{"compound": "rhombohedral GaCdSbTe", "space_group": "#160", "method": "r²SCAN+rVV10", "ECS flatness": 1, "mean specific surface energy of the Wulff polyhedron [J m⁻²]": 0.49}
{"compound": "Hf3TiN", "space_group": "C2/m", "system": "(11-1) surface", "method": "r2SCAN", "surface energy [J m⁻²]": 2.0}
{"compound": "monoclinic Cr2Hf2C3", "space_group": "#12", "method": "PBEsol", "shear modulus μ [GPa]": 144, "Young's modulus [GPa]": 357}
{"compound": "příbramite (CuSbSe2)", "space_group": "Pnma", "method": "an optimally tuned hybrid with spin-orbit coupling", "calculated band-gap energy [eV]": 1.1, "measured": "band gap = 1.09 eV (approximate value)"}
{"compound": "monoclinic ordered Hg0.25Zn0.75O", "space_group": "#6", "system": "(100)-oriented surface", "method": "r2SCAN", "surface energy [J m⁻²]": 0.8}
{"compound": "BaLa2ZnO5", "space_group": "I4/mcm", "method": "HSE06, of the electrons alone, at long wavelengths", "optical anisotropy Δn": 0.021, "RI": 2.040}
{"compound": "hexagonal Ga17Nb36C18P", "space_group": "#187", "method": "r2SCAN", "total magnetic moment per atom [μB/atom]": 0.0}
{"compound": "Ba16ZrTi7Se32", "space_group": "Cm", "method": "HSEsol", "volume per atom [Å^3/atom]": 31}
{"compound": "MgHgZn2Se4", "space_group": "I-42m", "method": "HSE06", "volume per atom [Å^3/atom]": 25}
{"compound": "rhombohedral In2Mg3Se6", "space_group": "#166", "method": "r²SCANh", "total magnetic moment per atom [μB/atom]": 0.0}
{"compound": "monoclinic Mg2Si5N8", "space_group": "#4", "system": "(10-1)-oriented surface", "method": "r2SCAN", "surface energy [J m⁻²]": 1.9}
{"compound": "cubic Sc5La3O12", "space_group": "#230", "method": "HSE06", "calculated band-gap energy [eV]": 5.2}
{"compound": "triclinic TcAs4", "space_group": "#2", "method": "HSE06", "calculated minimum vertical gap between the valence and conduction bands [eV]": 1.08, "calculated electronic band gap Eg with SOC included [eV]": 0.67}
{"compound": "hexagonal AlScCO", "space_group": "#186", "method": "HSE06", "calculated band-gap energy [eV]": 2.2}
{"compound": "cubic NiU", "space_group": "#199", "method": "r2SCAN", "maximum magnetic moment on an individual atom [μB]": 0.82, "volume magnetization μ0M [T]": 0.40, "abs((N_↑ − N_↓)/(N_↑ + N_↓)) at EF [%]": 58, "ferromagnetic stabilization energy relative to the lowest competing magnetic order [meV per magnetic atom]": 11}
{"compound": "Fe11Ti5O24", "space_group": "P1", "method": "r²SCAN+U", "total magnetic moment per atom [μB/atom]": 0.5}
{"compound": "hexagonal Au3Sr7", "space_group": "#186", "method": "r²SCAN+rVV10", "shear modulus μ [GPa]": 8, "Young's modulus [GPa]": 22}
{"compound": "trigonal Ca2BaO3", "space_group": "#164", "method": "r²SCAN, Reuss's bound at 300 K", "BR (300 K, r2SCAN) [GPa]": 92.0}
{"compound": "tetragonal V7RuSr16O32", "space_group": "#123", "method": "r²SCAN+U", "volume per atom [Å^3/atom]": 13}
{"compound": "tetragonal Nb4TaC4", "space_group": "#87", "system": "dilute Cl impurity", "method": "r2SCAN", "C-site substitutional solution enthalpy of Cl [eV]": 1.92, "ΔH_sol(Cl on C site) at saturation [eV]": 3.91, "relaxation volume of Cl on the C site [Å^3]": 9.3}
{"compound": "Ga4SnO8", "space_group": "C2/m", "method": "HSE06", "enthalpy of formation [eV/atom]": -1.9}
{"compound": "tetragonal SnBeNa2S4", "space_group": "#82", "method": "DD-r²SCANH with spin-orbit coupling", "calculated band-gap energy [eV]": 4.3}
{"compound": "triclinic Sn16Cd15MnAs24P8", "space_group": "#1", "method": "a learned potential, quasi-harmonic to first order, on a structure that the potential relaxed and DFT didn't", "mean linear thermal expansivity at room temperature calculated with a machine-learned force field (MLFF) [×10⁻⁶ K⁻¹]": 4.6, "average coefficient of linear thermal expansion between 300 and 1000 K from a machine-learned interatomic potential [×10⁻⁶ K⁻¹]": 5.1, "average Grüneisen parameter at room temperature from a machine-learning potential": 0.60, "constant-volume temperature derivative of pressure at room temperature from a machine-learned force field [MPa/K]": 0.86}
{"compound": "tetragonal Al4Nb2Tm", "space_group": "#139", "system": "(112)-oriented surface", "method": "r²SCAN+rVV10", "electron work function [eV]": 4.0}
{"compound": "Li5Sn2Bi", "space_group": "P-3m1", "method": "r²SCAN+rVV10", "compression modulus [GPa]": 30}
{"compound": "triclinic Zr7ReP16O56", "space_group": "#2", "method": "PBE0", "calculated band-gap energy [eV]": 4.4}
{"compound": "CuI3", "space_group": "P2/c", "method": "r²SCAN+rVV10", "sliding barrier ΔE_slide [meV Å⁻²]": 3.90}
{"compound": "rhombohedral InO3H3", "space_group": "#148", "method": "HSE06", "calculated band-gap energy [eV]": 4.6, "measured": "InO3H3 (cubic, Im-3): band gap = 4.99 eV (powder, UV-vis diffuse reflectance)"}
{"compound": "hexagonal La2O3", "space_group": "#164", "method": "r²SCAN, of the electrons alone, at long wavelengths", "optical anisotropy Δn": 0.028, "RI": 2.110, "measured": "refractive index = 2.03 (at 589 nm)"}
{"compound": "rhombohedral ordered Mg0.8Zn0.2Se", "space_group": "#160", "method": "DD-RSH-CAM with spin-orbit coupling", "calculated band-gap energy [eV]": 3.8}
{"compound": "trigonal Al2GdGe2", "space_group": "#164", "method": "r2SCAN", "enthalpy of formation [eV/atom]": -0.5}
{"compound": "TaCo6Al5", "space_group": "Cmmm", "method": "r2SCAN", "volume per atom [Å^3/atom]": 12}